| Crystal | Space group | Case | Theory | Remark | V/N [Å^3/atom] | experiment |
|---|---|---|---|---|---|---|
| BaBiISr | R3m | - | DFT-PBEsol | - | 42 | - |
| Ge3PbSi | Imm2 | -3% uniaxial deformation along [010] | PET-MAD-S 1.6 (machine-learned potential) | - | 25 | - |
| Al5InP3Sb3 | P3m1 | - | MACE-MPA-0 (machine-learned potential) | - | 26 | - |
| palmierite-type Ba3Nb2O8 | R-3m | - | SevenNet-0 (machine-learned potential) | - | 18 | volume 17.29 Å³/atom (diffraction) |
| BiInO3 | Pna21 | - | SevenNet-l3i5 (machine-learned potential) | - | 15 | volume 13.99 Å³/atom (diffraction) |
| H4KMgRb | I4mm | 5 GPa | PBEsol+D4 | - | 14 | - |
| Gd3OSc | Pm-3m | 1.5 GPa | HISS | not the ground state | 24 | - |
| B19 NbPt | - | - | TM | - | 16 | - |
| BaF6NiZn | P312 | - | rMS-RPBEl | - | 16 | - |
| HgSe2Sn | P4/mmm | - | rVV10 | - | 27 | - |
| CaMg3 | I4/mmm | - | DFT-PBEsol | - | 26 | - |
| CuIr2Ta | P4/mmm | - | SCAN | - | 14 | - |
| F5MoNa2 | P4/mmm | - | PET-OMat-S (machine-learned potential) | not the ground state | 18 | - |
| La2Se3 (dilanthanum triselenide) | R-3c | - | B3PW91 | - | 34 | - |
| ScN (scandium(III) nitride) | P42/mnm | - | DFT-r2SCAN | - | 15 | ScN (Fm-3m): volume 10.94 Å³/atom (diffraction) |
| LaP2Pt2Sr | P-3m1 | - | DFT-r2SCAN | - | 22 | - |